DFT results

DFT (r2SCAN) predicts that Sc<sub>2</sub>GaN<sub>3</sub>(010) (Immm, No. 71) (6.7 Å film) has an ionization energy of 4.16 eV.
DFT-PBEsol predicts that ordered Hf<sub>0.5</sub>Zr<sub>0.5</sub>O<sub>2</sub>(100) (Cmmm, No. 65) (13.7 Å film) has an ionization energy of 7.44 eV.
In the lab, CaSnO3 (Pnma) shows an ionisation energy of 8.207 eV (film, 17 nm, in situ UPS). DFT (LDA) gives orthorhombic calcium tin oxide(001) (8.4 Å film) an ionization energy of 6.15 eV.
HSE06@PBE gives Se<sub>Te</sub> in a sheet of MoTe<sub>2</sub> (molybdenum ditelluride) (1 in 24) an ionization energy of 5.00 eV.
DFT (r2SCAN) gives B<sub>4</sub>N<sub>3</sub>P(010) (Cm, No. 8) (5.5 Å film) (remark: doubtful: the cells may differ in a second way, such as a distortion that only some of them made, so their differences needn't come from the stated change) an ionization energy of 5.93 eV.
HSE06@PBE gives an ultrathin sheet of ordered Sb<sub>2</sub>Se<sub>1.5</sub>Te<sub>1.5</sub> (C2/m, No. 12) (2 layers) an ionization energy of 5.01 eV.
DFT-PBE gives gamma-yttrium pyrosilicate(010) (5.4 Å film) an ionization energy of 6.09 eV.
HSE06@PBE predicts that Ca<sub>2</sub>NI(11-20) (R-3m, No. 166) (5.6 Å film) has an ionization energy of 3.80 eV.